Computed values

r2SCAN+U gives monoclinic CuFeF4 (C2/m) a highest magnetic moment on any atom of 3.49 μB, a J_s of 0.00 T and an energy advantage of parallel spin alignment over the best alternative arrangement of -17.7 meV per magnetic atom.
DFT (r2SCAN) gives orthorhombic EuIrSn2 (Cmcm) a highest magnetic moment on any atom of 6.77 μB, a J_s of 0.00 T, an absolute spin polarisation at the Fermi level of 0.0 % and an energy advantage of parallel spin alignment over the best alternative arrangement of -1 meV per magnetic atom.
r2SCAN+U gives kutnahorite (CaMn(CO3)2) a highest magnetic moment on any atom of 4.30 μB, a J_s of 0.00 T and an energy advantage of parallel spin alignment over the best alternative arrangement of -2 meV per magnetic atom.
DFT-PBE predicts that cubic U4Os7Ge6 (Im-3m) has a highest magnetic moment on any atom of 0.97 μB, a J_s of 0.14 T, an absolute spin polarisation at the Fermi level of 55 % and an energy advantage of parallel spin alignment over the best alternative arrangement of 6 meV per magnetic atom.
r2SCAN+U+rVV10 predicts that orthorhombic CoFeO2(OH)2 (Pmc21) has a highest magnetic moment on any atom of 3.96 μB, a J_s of 0.00 T and an energy advantage of parallel spin alignment over the best alternative arrangement of -89 meV per magnetic atom.
PBE+U predicts that rhombohedral nickel trifluoride (R-3) has a highest magnetic moment on any atom of 1.72 μB, a J_s of 0.25 T and an energy advantage of parallel spin alignment over the best alternative arrangement of 9 meV per magnetic atom.
DFT (r2SCAN) predicts that monoclinic SrV3S6 (C2/m) has a highest magnetic moment on any atom of 1.55 μB and a J_s of 0.27 T.
DFT (r2SCAN) gives tetragonal Mn3FeS4 (I-42m) a highest magnetic moment on any atom of 4.10 μB, a J_s of 0.07 T and an energy advantage of parallel spin alignment over the best alternative arrangement of -217 meV per magnetic atom.
r2SCAN+U gives monoclinic La2MnGaO6 (P21/c) (remark: the magnetic order is undecided) a highest magnetic moment on any atom of 3.36 μB, a J_s of 0.00 T and an energy advantage of parallel spin alignment over the best alternative arrangement of 0.0 meV per magnetic atom.
r2SCAN+rVV10 gives orthorhombic KCr2O4 (Pmmn) (remark: the magnetic order is undecided) a highest magnetic moment on any atom of 2.10 μB, a J_s of 0.64 T and an absolute spin polarisation at the Fermi level of 100 %.
r2SCAN+rVV10 gives orthorhombic CdCoTe2 (Pmc21) a highest magnetic moment on any atom of 2.25 μB, a J_s of 0.00 T and an energy advantage of parallel spin alignment over the best alternative arrangement of -134 meV per magnetic atom.
r2SCAN+U predicts that tetragonal Cs2K2Ni3F10 (I4/mmm) has a highest magnetic moment on any atom of 1.76 μB, a J_s of 0.00 T and an energy advantage of parallel spin alignment over the best alternative arrangement of -48 meV per magnetic atom.
DFT (r2SCAN) predicts that La2ZnCoO6 (R-3) has a highest magnetic moment on any atom of 0.88 μB and a J_s of 0.00 T.
DFT (r2SCAN) gives tetragonal BaMnPdAs2 (P4/nmm) a highest magnetic moment on any atom of 4.13 μB, a J_s of 0.00 T, an absolute spin polarisation at the Fermi level of 0.0 % and an energy advantage of parallel spin alignment over the best alternative arrangement of -279 meV per magnetic atom.
r2SCAN+U gives monoclinic CeU2O6 (C2/c) a highest magnetic moment on any atom of 1.54 μB, a J_s of 0.38 T, an absolute spin polarisation at the Fermi level of 100 % and an energy advantage of parallel spin alignment over the best alternative arrangement of 9 meV per magnetic atom.
r2SCAN+U predicts that monoclinic Na2Co5I12 (P2/m) (remark: the magnetic order is undecided) has a highest magnetic moment on any atom of 2.65 μB, a J_s of 0.00 T and an energy advantage of parallel spin alignment over the best alternative arrangement of -1 meV per magnetic atom.
Measurements on CaIrO3 (Cmcm) find a saturation moment per atom of 0.008 μB (polycrystal, 5 K, SQUID magnetometry). r2SCAN+rVV10 gives post-perovskite calcium iridate (remark: the magnetic order is undecided) a highest magnetic moment on any atom of 0.41 μB, a J_s of 0.00 T, an absolute spin polarisation at the Fermi level of 0.0 % and an energy advantage of parallel spin alignment over the best alternative arrangement of -3 meV per magnetic atom.
DFT (r2SCAN) gives cubic MgMnZn2 (Fm-3m) a highest magnetic moment on any atom of 3.89 μB, a J_s of 0.71 T, an absolute spin polarisation at the Fermi level of 34 % and an energy advantage of parallel spin alignment over the best alternative arrangement of 141.4 meV per magnetic atom.
r2SCAN+U gives tetragonal Rb2CoPtF6 (P4/mmm) a highest magnetic moment on any atom of 2.59 μB and a J_s of 0.00 T.
DFT (r2SCAN) gives monoclinic CaCu(CO3)2 (P21/c) (remark: the magnetic order is undecided) a highest magnetic moment on any atom of 0.70 μB, a J_s of 0.11 T and an energy advantage of parallel spin alignment over the best alternative arrangement of 0.0 meV per magnetic atom.
DFT-PBE predicts that GdCu2 (Imma) has a highest magnetic moment on any atom of 6.99 μB, a J_s of 0.00 T, an absolute spin polarisation at the Fermi level of 0.0 % and an energy advantage of parallel spin alignment over the best alternative arrangement of -7 meV per magnetic atom.
r2SCAN+rVV10 gives orthorhombic Fe2O3(OH) (Pmc21) a highest magnetic moment on any atom of 3.64 μB, a J_s of 0.18 T, an absolute spin polarisation at the Fermi level of 74 % and an energy advantage of parallel spin alignment over the best alternative arrangement of -207 meV per magnetic atom.
r2SCAN+rVV10 predicts that K4CrAgP3 (P21/m) has a highest magnetic moment on any atom of 3.11 μB, a J_s of 0.00 T and an energy advantage of parallel spin alignment over the best alternative arrangement of -145 meV per magnetic atom.
r2SCAN+U gives rhombohedral Ga3MoO6 (R-3) a highest magnetic moment on any atom of 1.67 μB, a J_s of 0.00 T and an energy advantage of parallel spin alignment over the best alternative arrangement of -422 meV per magnetic atom.
DFT (r2SCAN) predicts that tetragonal SrMnSn (P4/nmm) has a highest magnetic moment on any atom of 4.23 μB, a J_s of 0.00 T and an energy advantage of parallel spin alignment over the best alternative arrangement of -197 meV per magnetic atom.
DFT (r2SCAN) gives monoclinic Li2Ca6Fe2N5 (C2/m) a highest magnetic moment on any atom of 2.31 μB, a J_s of 0.00 T and an energy advantage of parallel spin alignment over the best alternative arrangement of -158 meV per magnetic atom.
r2SCAN+U gives Mn2V4O13 (P-1) a highest magnetic moment on any atom of 3.23 μB, a J_s of 0.00 T and an energy advantage of parallel spin alignment over the best alternative arrangement of -5.8 meV per magnetic atom.
DFT (r2SCAN) gives Ga2IrO6 (P42/mnm) a highest magnetic moment on any atom of 0.35 μB, a J_s of 0.00 T, an absolute spin polarisation at the Fermi level of 0.0 % and an energy advantage of parallel spin alignment over the best alternative arrangement of -16 meV per magnetic atom.
DFT (r2SCAN) gives NaRuIrO6 (P312) a highest magnetic moment on any atom of 1.18 μB, a J_s of 0.00 T and an energy advantage of parallel spin alignment over the best alternative arrangement of -127 meV per magnetic atom.
r2SCAN+rVV10 predicts that monoclinic K2CuFeI6 (P21/c) has a highest magnetic moment on any atom of 3.75 μB, a J_s of 0.00 T and an energy advantage of parallel spin alignment over the best alternative arrangement of -79 meV per magnetic atom.
In experiments on Cr2F5 (C2/c), the ordered moment is 2.66 μB (for Cr, 2 K, neutron powder diffraction). r2SCAN+U gives monoclinic chromium(II,III) fluoride (C2/c) a highest magnetic moment on any atom of 3.06 μB, a J_s of 0.00 T and an energy advantage of parallel spin alignment over the best alternative arrangement of -9 meV per magnetic atom.
hybrid DFT (HSE06) gives triclinic Sm3Fe4ThO12 (P1) (remark: 4f moments left out) a highest magnetic moment on any atom of 3.96 μB, a J_s of 0.05 T and an energy advantage of parallel spin alignment over the best alternative arrangement of -152 meV per magnetic atom.